Calculated properties

## orthorhombic Zr2SrBaO6 in Amm2
RPBE results
electron effective mass: 0.54 electron masses

## orthorhombic HgCs2Te2 in Pbam
HSE06@PBE results
calculated band gap: 2.56 eV

## tetragonal ZrS2 in P42/nmc
GFN1-xTB (tight binding) results
energy relative to the P21/c structure: 50.01 meV/atom

## Pb6S3Se2Te in P4/mmm, at 1 GPa
TPSS results
volume: 28.6 Å³ per atom

## orthorhombic TaZrGe2 in Pmm2, under uniaxial strain of -1.6% in the [010] direction
DFT-PBEsol results
lattice constant a: 3.072 Å
lattice constant b: 4.249 Å
lattice constant c: 5.395 Å
density: 9.842 g/cm³
mean distance to the nearest neighbour: 2.754 Å
shortest distance from Ta to its first shell of neighbours: 2.728 Å

## cubic NbBaO3 in Pm-3m, at 20 GPa
DFT-r2SCAN results
lowest optical phonon at the zone centre (negative if imaginary): 166.2 cm⁻¹

## cubic TiSi2 in Fm-3m
DFT-PBEsol results
density: 3.409 g/cm³
mean distance to the nearest neighbour: 2.544 Å
lattice constant a: 5.874 Å
mean distance from the Ti site to its 8 nearest neighbours: 2.544 Å
expt.: TiSi2 (Fddd): density = 4 g/cm³ (300 K)

## monoclinic GeSi2N4 in P21/m, (100)-plane biaxial strain: -0.5%
PET-OMat-S (machine-learned potential) results
energy relative to the unstrained cell: 0.788 meV/atom
mean in-plane stress, positive in tension: -2.202 GPa

## Tl2CO in P3m1, on the lattice of In2CO
DFT (LDA) results
calculated band gap: 0.00 eV

## tetragonal NaK2Cl3 in I4/mmm, -3% biaxial (001) strain at constant perpendicular cell length
WC results
calculated band gap: 4.98 eV

## PtNiSi in I-4m2
DFT-PBEsol results
volume: 13.8 Å³ per atom

## trigonal FeLiNa2F6 in P-3m1
DFT-PBE results
remark: doubtful
hole mass (harmonic mean over directions): 6.308 m_e

## trigonal In6N5P in P3m1
GFN1-xTB (tight binding) results
lowest optical phonon at the zone centre (negative if imaginary): 27.43 cm⁻¹

## anatase-type ZrO2, under uniaxial strain of +1.5% in the [001] direction
WC results
volume: 14.3 Å³ per atom
expt.: unstrained ZrO2 (P21/c): volume = 11.70 Å³/atom (diffraction)

## monoclinic Nb3AsP2 in Cm, Cm ordering, 50% unlike pairs
revTPSS results
remark: doubtful: it includes the strain energy of another functional's geometry
energy relative to the Cm order with 42% unlike pairs: -0.600 meV/atom

## orthorhombic Zr3TiN4 in Cmmm
DFT-PBE results
density of states within about 0.2 eV of the Fermi level: 0.406 states/eV per atom

## trigonal FeLi2P2Te6 in P312
DFT-PBEsol results
remark: doubtful
density of states within about 0.4 eV of the Fermi level: 0.310 states/eV per atom

## rhombohedral RbGeI3
mBJ results
electron effective mass: 0.28 electron masses

## SnGe2Se3 in C2/m, +0.75% biaxial strain in the (010) plane
DFT-PBE results
energy relative to the unstrained cell: 0.840 meV/atom
mean in-plane stress, positive in tension: 0.714 GPa

## orthorhombic SnIn3Au4 in Pmm2
DFT-PBE results
longest distance from Au to its first shell of neighbours: 3.191 Å

## monoclinic ZrHfCo4Si4 in C2/m, under uniaxial strain of +2% in the [100] direction
MACE-MPA-0 (machine-learned potential) results
volume: 13.6 Å³ per atom

## cubic Hg2O in Pn-3m, at 1 GPa
DFT-r2SCAN results
lattice constant a: 5.160 Å
density: 10.09 g/cm³
mean distance to the nearest neighbour: 2.234 Å
shortest distance from Hg to its first shell of neighbours: 2.234 Å
longest distance from Hg to its first shell of neighbours: 2.234 Å
change in volume: -1.851 %

## face-centered cubic Zr
MEAM (force field) results
bulk modulus: 96 GPa
expt.: Zr (P63/mmc): bulk modulus = 95.3 GPa (polycrystal, ultrasonic interferometry)

## cubic BiFeSrBaO6 in F-43m, at 2 GPa
DFT-PBEsol results
remark: not the ground state
magnetic moment: 0.30 μB per atom

## tetragonal GeSi5 in I-4m2, at 4 GPa
PET-OMAD-S (machine-learned potential) results
remark: without LO-TO splitting
highest zone-center phonon: 517 cm⁻¹

## hexagonal SiGe in P63/mmc
DFT-PBE results
transverse speed of sound in a polycrystal: 2.450 km/s
elastic Debye temperature: 308.9 K

## TiIrCo2 in P4/mmm, -1% biaxial strain in the (110) plane
DFT-PBEsol results
calculated band gap: 0.00 eV

## cubic SnHfSr2O6 in Fm-3m
DFT-HSE06 results
calculated smallest direct gap: 5.751 eV

## tetragonal MoW3O12 in P4mm, at 16 GPa
DFT-PBEsol results
calculated smallest direct gap: 0.346 eV

## RuTi in Pm-3m, on the lattice of RuZr
DFT-r2SCAN results
remark: without LO-TO splitting
highest zone-center phonon: 129 cm⁻¹

## monoclinic Ni4SiGe3 in Cm, under uniaxial strain of -2.4% in the [100] direction
DFT-PBE results
density of states within about 0.2 eV of the Fermi level: 0.377 states/eV per atom

## orthorhombic TaTi3Si4 in Pmmm, [001] axis strained by -3.6%, remaining dimensions unchanged
optB88-vdW results
density of states within about 0.2 eV of the Fermi level: 0.560 states/eV per atom